LAK gives triclinic BiSb₃P₄S₄ in P1 (remark: doubtful: it includes the strain energy of another functional's geometry) an energy of mixing from SbPS and BiPS in the P1 structure of -7.860 meV/atom.
HSE06 gives monoclinic PbHg₂S₃ in Cc (remark: doubtful: it relaxed to a cell whose proportions differ from the given one's by over 8%) a volume of 28.4 Å³ per atom.
r2SCAN+rVV10 gives Ge3In2S6 in R3m a density of states within about 0.4 eV of the Fermi level of 0.145 states/eV per atom.
r²SCAN predicts that tetragonal Sr₃CaLi₂ in P4/mmm has a density of states within about 0.2 eV of the Fermi level of 1.000 states/eV per atom, a Drude plasma energy (mean over directions) of 3.705 eV, a Drude plasma energy (in the basal plane) of 3.699 eV, a Drude plasma energy (along c) of 3.717 eV, a resistivity times mean free path, ρλ (mean over directions) of 18.73 10⁻¹⁶ Ω m² and a resistivity times mean free path, ρλ (in the basal plane) of 19.94 10⁻¹⁶ Ω m².
r2SCAN+D3(BJ)-ATM predicts that tetragonal CuIn₃P₂S₂ in P4̄m2 has a volume of 23.2 Å³ per atom.
TASK predicts that monoclinic In₄Al₂AsPSb₄ in C2 (at 3 GPa) has a calculated band gap of 1.08 eV.
r²SCAN predicts that orthorhombic Y₂WN₄ in Fddd has an electron effective mass of 0.37 electron masses.
r2SCAN-L predicts that cubic BaPt₄Cd in F4̄3m (biaxially strained by +1% in the (001) plane) has a density of states within about 0.2 eV of the Fermi level of 0.737 states/eV per atom, an energy relative to the unstrained cell of 1.765 meV/atom and a mean in-plane stress, positive in tension of 1.476 GPa.
r²SCAN gives NaAuBaTeSe in P2 (-0.8% uniaxial strain along [010]) a volume of 33.0 Å³ per atom.
HSE06 gives monoclinic MgCd₂Zn₃S₆ in Cm a calculated band gap of 2.79 eV.
M06-SX predicts that trigonal LaPtI in P3̄m1 (biaxially strained by +0.75% in the (0001) plane) has a calculated smallest direct gap of 1.492 eV.
AM05 gives tetragonal YAsTe in P4/nmm a volume of 24.3 Å³ per atom.
PBEsol+D3(BJ) gives orthorhombic AuMg₃Zn₂ in Amm2 a volume of 16.2 Å³ per atom.
PBEsol gives MnRu2Bi in Fm-3m an elastic constant C12 of 156.7 GPa, an elastic constant C44 of 94.31 GPa, a largest spin moment on one atom of 3.571 μB, a Poisson's ratio (Hill average) of 0.323, a longitudinal speed of sound in a polycrystal of 4.919 km/s and a transverse speed of sound in a polycrystal of 2.513 km/s.
HSE06+D3(BJ) predicts that trigonal Pt₃TeSSe₄ in P3m1 (biaxially strained by +1% in the (0001) plane) (remark: doubtful: it relaxed to a cell whose proportions differ from the given one's by over 8%) has a calculated band gap of 0.00 eV.
PET-OMat-S (machine-learned potential) predicts that tetragonal Au₂NiGa in P4/mmm (remark: without LO-TO splitting) has a highest zone-center phonon of 182 cm⁻¹.
PET-MAD-S 1.6 (machine-learned potential) gives tetragonal YPt₃Ge in P4mm an elastic constant C44 of 33.58 GPa, a Poisson's ratio (Hill average) of 0.332, a longitudinal speed of sound in a polycrystal of 3.696 km/s, a transverse speed of sound in a polycrystal of 1.852 km/s and an elastic Debye temperature of 233.1 K.
r2SCAN+D3(BJ) gives triclinic C₂F₆O₃ in P1̄ a volume of 12.2 Å³ per atom. Measurements on it find a volume of 12.73 Å³/atom (diffraction).
PBEsol predicts that tetragonal AuPd₂Zn in P4/mmm has an elastic constant C44 of 92.21 GPa, a Drude plasma energy (mean over directions) of 6.080 eV, a Drude plasma energy (in the basal plane) of 5.563 eV, a Drude plasma energy (along c) of 7.002 eV, a resistivity times mean free path, ρλ (along c) of 7.786 10⁻¹⁶ Ω m² and a Poisson's ratio (Hill average) of 0.393.
PET-OMat-S (machine-learned potential) gives orthorhombic RhPdZnIn in Cmm2 (remark: doubtful: it relaxed to a cell whose proportions differ from the given one's by over 8%) a highest zone-centre vibration of the computed cell of 195.1 cm⁻¹.
PET-MAD-S 1.6 (machine-learned potential) predicts that hexagonal YTlSSe in P6̄m2 has a bulk modulus of 42 GPa.
MACE-MPA-0 (machine-learned potential) predicts that tetragonal Lu₃Ni₂Au in P4/mmm has a lowest optical phonon at the zone centre (negative if imaginary) of 29.25 cm⁻¹.
r²SCAN gives tetragonal Ca₃AlN₃ in P4/mmm (-1% uniaxial deformation along [001]) a calculated band gap of 0.00 eV.
r2SCAN-L gives tetragonal Zr₂SiGeO₈ in I4̄m2 a volume of 11.4 Å³ per atom.
M11-L gives cubic Li₃TaSe₄ in P4̄3m (remark: doubtful) an electron effective mass of 1.37 electron masses.
r²SCAN gives triclinic MgCdSe₂ in P1 a highest zone-centre vibration of the computed cell of 305.0 cm⁻¹.
AM05 predicts that rhombohedral BaPdCuGa in R3m (+3% biaxial strain parallel to (0001), zero out-of-plane strain) has a density of states within about 0.2 eV of the Fermi level of 0.603 states/eV per atom, a mean Fermi velocity of 5.010 10⁵ m/s, an energy relative to the unstrained cell of 20.96 meV/atom and a mean in-plane stress, positive in tension of 4.751 GPa.
RPA@r2SCAN predicts that hexagonal RbSrCO₃F in P6̄m2 has a formation energy of -2.61 eV per atom.
r²SCAN predicts that trigonal Cr₃Co₄Ge₂ in P3̄m1 has a magnetic moment of 0.99 μB per atom.
LDA predicts that tetragonal Hf₂RhAg₃ in P4mm has a density of states within about 0.2 eV of the Fermi level of 0.598 states/eV per atom.
LDA gives cubic Ba₂AuP in Fm3̄m a lowest optical phonon at the zone centre (negative if imaginary) of 67.94 cm⁻¹.
PET-MAD-S 1.6+D3(BJ) (machine-learned potential) gives cubic GeC₂N₄ in Pn3̄m a volume of 22.7 Å³ per atom.